Calculated properties

At the DFT (r2SCAN) level, ZnAl10O16 (space group R3m) shows an E_f of -3.19 eV atom⁻¹.

According to DFT (r2SCAN), Ba3HfNb4O15 (space group P4bm) has a volume per atom of 14.1 Å^3/atom.

According to DFT (r2SCAN), La3ThSi8 (space group C222) has a compression modulus of 89 GPa.

At the r2SCAN+rVV10 level, LiZr2RhIrCuSn2 (space group P3m1) shows a compression modulus of 134 GPa.

At the Boltzmann equation in r2SCAN+rVV10, with Se's mass set to 32.1 level, Ge6W8Mo3As6Te6Se2S14 (space group P3) (temperature: 300, mass of: Se, mass: 32.1) shows a directionally averaged κ_L at 300 K from the r2SCAN phonon BTE with one element's mass altered of 29.59 W/(m K), a direction-averaged κ_L at 300 K without isotope scattering (r2SCAN phonon BTE, modified atomic mass for one element) of 36.71 W/(m K), a mean relative phonon linewidth at 300 K (BTE, r2SCAN, one element's mass changed) of 0.31 %, a wave-like tunneling fraction of the lattice thermal conductivity at 300 K from the Boltzmann transport equation in r2SCAN with the mass of one element altered of 2.47 %, a four-phonon contribution to the total scattering rate of heat-carrying phonons at 300 K with one element's mass modified (BTE, r2SCAN) of 5.9 % and a κ-weighted median phonon MFP at 300 K with mass substitution on one element (Boltzmann transport, r2SCAN meta-GGA) of 213.2 nm.

According to r2SCAN+rVV10, AcTa2O6 (space group P4/mmm) has a shear modulus G of 70 GPa and a Young's modulus of 189 GPa.

According to hybrid DFT (HSE06), LiGaGe2N4 (space group Pmn21) has an E_f of -0.42 eV atom⁻¹.

According to r2SCAN, quasi-harmonic to first order, beryllium silicate (space group I-42d) has a r²SCAN orientation-averaged coefficient of linear thermal expansion at 300 K of 3.8 ppm/°C, a mean linear CTE (300–1000 K, r2SCAN) of 6.4 ppm/°C, a thermodynamic Gruneisen parameter γ_th at T = 300 K from the r2SCAN meta-GGA of 0.81 and a r2SCAN thermal pressure coefficient at 300 K of 2.26 MPa/K. When Be2SiO4 (phenacite, R-3) is measured, the linear thermal expansion coefficient is 6.39 10⁻⁶/K and the Grüneisen parameter is 1.02 (high-temperature limit, thermal expansion).

At the DFT (r2SCAN) level, PdP (space group P63/mmc) shows an E_f of -0.27 eV atom⁻¹.

According to DD-r2SCANH with spin-orbit coupling, Hf4Zr6Ir9AuGe2Sb8 (space group Cm) has a DD-r2SCANH minimum direct gap minus fundamental gap of 0.04 eV.

At the Boltzmann equation in PET-OMat, on a structure that the potential relaxed and DFT didn't level, NiCo2(AsO4)2 (space group Cmce) (temperature: 300) shows an average phonon broadening relative to mode frequency at 300 K from the BTE with a machine-learning force field of 1.95 %, a relative weight of the Wigner coherence term in κ_lat at 300 K (BTE with an ML interatomic potential) of 6.08 %, a proportion of heat-carrying phonon scattering due to 4-phonon interactions at 300 K (Peierls-Boltzmann equation, machine-learning force field) of 4.0 % and a κ-weighted median phonon MFP (MLIP, BTE, 300 K) of 37.8 nm.

According to r2SCAN+U, Sr6YFe(BO3)6 (space group R-3) has a compression modulus of 88 GPa.

At the first-order quasi-harmonic phonons in HSE06 (with r2SCAN's k-mesh correction) level, orthorhombic-I zirconium dioxide (space group Pbca) shows a HSE06 volume at 300 K including vibrational effects of 11.81 Å^3/atom and a proportion of the positive thermal expansion contribution cancelled by negative-Grüneisen phonons at 300 K in HSE06 of 1 %. Experiment gives ZrO2 (P21/c) a volume of 11.70 Å³/atom (diffraction).

At the DFT (r2SCAN) level, Tl2BiInS4 (space group C2/m) shows a static relative permittivity of 51.6.

At the r2SCAN with independent particles and HSE06's gap, where absorption reaches 1 per μm level, rutile titania (space group P42/mnm) (remark: 0.49 eV above the gap) shows an E(α = 1 μm⁻¹) of 3.93 eV.

At the DFT (r2SCAN) level, Y4Pd3Al (space group Pmm2) shows a density of 6.31 g/cm^3, a formation energy ΔE_cp relative to the most competing phases of 22 meV/atom and a total density of states (TDOS) at E_F of 0.64 per eV per atom.

At the DFT (r2SCAN) level, rhombohedral YOF (space group R-3m) shows a compression modulus of 146 GPa.

According to DFT (r2SCAN), PdAg (space group P63/mmc) has a density of 11.14 g/cm^3, a formation energy ΔE_cp relative to the most competing phases of 7 meV/atom, a crystal binding energy relative to isolated atoms of 3.55 eV atom⁻¹ and a total density of states (TDOS) at E_F of 0.49 per eV per atom.

According to r2SCAN+U, Cu2NiTiO4 (space group P2/c) has a net spin moment of 0.00 μB per atom.

According to DFT (r2SCAN), a (10-11)-oriented CaScTa2O3N3 surface (space group R3) has a surface formation energy of 1.71 J m-2.

According to Boltzmann equation in r2SCAN+rVV10, CsK2TaTe4 (space group Pnma) (temperature: 300) has a mean relative phonon linewidth at 300 K (dispersion-corrected r2SCAN) of 9.4 %.

At the DFT (r2SCAN) level, Ti4Si2N7 (space group R-3m) shows a volume per atom of 10.0 Å^3/atom.

According to vdW-DF3-opt2, Li4Bi3 (space group P4/mmm) has a density of 6.58 g/cm^3, a formation energy ΔE_cp relative to the most competing phases of 21 meV/atom and a total density of states (TDOS) at E_F of 0.21 per eV per atom.

At the r2SCAN, of the electrons alone, at long wavelengths level, Ca3Ti2O7 (space group Pnma) shows a birefringence δ of 0.043 and a refractive index of 2.212. Experimentally, Ca3Ti2O7 (Cmc21) has a refractive index of 2.22 (at 589 nm, greatest principal value, annealed at 1200 C).